EuGe2-type BaSi2 (ε_biax = +1.5% in the (0001) plane) was studied in HSEsol, where its volume equals 25.2 Å^3/atom. Experimentally, unstrained BaSi2 (P-3m1) has a volume of 25.20 Å³/atom (diffraction). Within rev-vdW-DF2, SrGe2Te3 (space group P-3m1) is found to have a volume of 31.0 Å^3/atom. Within PBEsol+DMFT, intermetallic ScAgNiSn (space group F-43m) is found to have a largest screened d-shell local moment in the paramagnetic phase of 0.071 μ_B, an instantaneous d-shell moment (maximum over sites) of 0.952 μ_B and a quasiparticle mass enhancement of 1.161. LaAu4 (space group I4/mmm) was studied in DFT (LDA), where its electronic density of states near the Fermi level (within about 0.2 eV) equals 0.357 states/eV per atom. ordered Si0.5Ge1.5N2O (space group P1) was studied in MS1, where its CBM effective mass equals 0.37 m0. the sodium silver bromide NaAg4Br5 (space group I4/mmm) (under biaxial strain of +1.6% in the (001) plane, other dimensions fixed) was studied in DD-RSH-CAM, where its theoretical electronic band gap equals 3.45 eV. GaAlNP (space group P3m1) (-2.25% axial strain in the [11-20] direction) was studied in DFT-PBEsol, where its E_strain equals 3.436 meV per atom and its uniaxial stress (tension positive) equals -3.556 GPa. Within DFT (r2SCAN), Be3Zn2Se2Te3 (space group R3m) (remark: without LO-TO splitting) is found to have a highest optical phonon frequency at Γ of 523 1/cm. Within DFT-PBEsol, intermetallic La3RuZn2 (space group P4/mmm) (under biaxial strain of -2.4% in the (001) plane, other dimensions fixed) is found to have an electronic density of states near the Fermi level (within about 0.2 eV) of 1.011 states/eV per atom, an E_strain of 11.63 meV per atom and an average in-plane stress (σxx + σyy)/2 (tensile > 0) of -3.406 GPa. intermetallic Au2CuAl (space group P4/mmm) was studied in LAK, where its theoretical electronic band gap equals 0.00 eV. Within DFT (LDA), the indium gallium telluride InGaTe5 (space group I-4) is found to have a formation enthalpy of -0.20 eV/atom. Within HISS, intermetallic ZrCuSn (space group P-6m2) (remark: doubtful: it includes the strain energy of another functional's geometry) is found to have an energy relative to the P63mc phase of 54.67 meV per atom. skippenite (Bi2Se2Te) (space group R-3m) (-1.5% biaxial strain in the (0001) plane) was studied in rVV10, where its volume equals 31.5 Å^3/atom. In experiments on unstrained Bi2Se2Te (R-3m), the volume is 29.43 Å³/atom (diffraction). Within hybrid DFT (HSE06), W2O2Cl3F3 (space group Pm) is found to have an electronic density of states near the Fermi level (within about 0.4 eV) of 0.510 states/eV per atom. Within PET-MAD-S 1.6 (machine-learned potential), the indium vanadium oxide InVO4 (space group I4_1/a) (fixed ScVO4 cell) (remark: without LO-TO splitting) is found to have a highest optical phonon frequency at Γ of 850 1/cm. In the lab, unstrained InVO4 (Cmcm) shows a highest zone-centre phonon of 918 cm⁻¹ (Raman). Within HSE12s, the lead molybdenum oxide Pb3MoO6 (space group R-3) is found to have a CBM effective mass of 0.50 m0.